{"compound": "CdAsO2Cl", "space_group": "P21/m, #11", "method": "r²SCAN+D4", "me* [m0]": 0.76}
{"compound": "CsKIn2Cl6", "space_group": "R3, #146", "method": "PBEsol", "θD from elastic constants [K]": 136.7}
{"compound": "Ni3Se4O2", "space_group": "R3", "method": "TASK", "electronic DOS in a window of about ±0.4 eV centered on the Fermi energy [states/eV per atom]": 0.549}
{"compound": "BaMg3Te4", "space_group": "P4/mmm, #123", "method": "TASK", "calculated Eg^dir [eV]": 2.364}
{"compound": "Zn4SSeTe2", "space_group": "I-42m, #121", "method": "PBEsol", "elastic modulus C33 [GPa]": 81.05, "elastic modulus C44 [GPa]": 35.73, "highest phonon frequency at q = 0 for the cell used in the calculation [cm⁻¹]": 278.9, "Poisson's ratio from the Hill-averaged bulk and shear moduli": 0.302, "isotropic aggregate VP [km s⁻¹]": 4.200, "speed of sound (shear waves, polycrystal) [km s⁻¹]": 2.237}
{"compound": "CsMgI3", "space_group": "P63/mmc", "method": "r2SCAN", "density [g/cm3]": 4.256, "average nearest-neighbor distance [angstrom]": 3.170, "lattice parameter along the a axis [angstrom]": 8.298, "unit-cell parameter c [angstrom]": 7.039, "mean bond length between the I site and its 2 nearest neighbours [angstrom]": 2.925}
{"compound": "Sr3PbO4", "space_group": "Amm2, #38", "method": "r²SCAN+rVV10", "me* [m0]": 0.89}
{"compound": "BaSrAgBi", "space_group": "F-43m, #216", "method": "r2SCAN", "remark": "without LO-TO splitting", "maximum zone-center phonon frequency (no LO-TO splitting) [cm⁻¹]": 97}
{"compound": "Ga6AlP5As2", "space_group": "R3m, #160", "system": "in the In6AlP5As2 lattice", "method": "r2SCAN", "average nearest-neighbor distance [angstrom]": 2.532, "mean bond length between the Ga site and its 4 nearest neighbours [angstrom]": 2.556}
{"compound": "Ba6SSe3Te2", "space_group": "C2/m, #12", "method": "r2SCAN", "mean interatomic distance between barium and its 6 nearest neighbouring atoms [angstrom]": 3.379}
{"compound": "Ni3Ga", "space_group": "Pm-3m", "method": "PBEsol", "volume [Å³ per atom]": 11.0}
{"compound": "α-Zn2V2O7", "system": "[001] axis strained uniaxially by -1.5%", "observed": "unstrained Zn2V2O7 (C2/m): volume 12.71 Å³/atom (diffraction)", "method": "r2SCAN", "volume [Å³ per atom]": 13.1}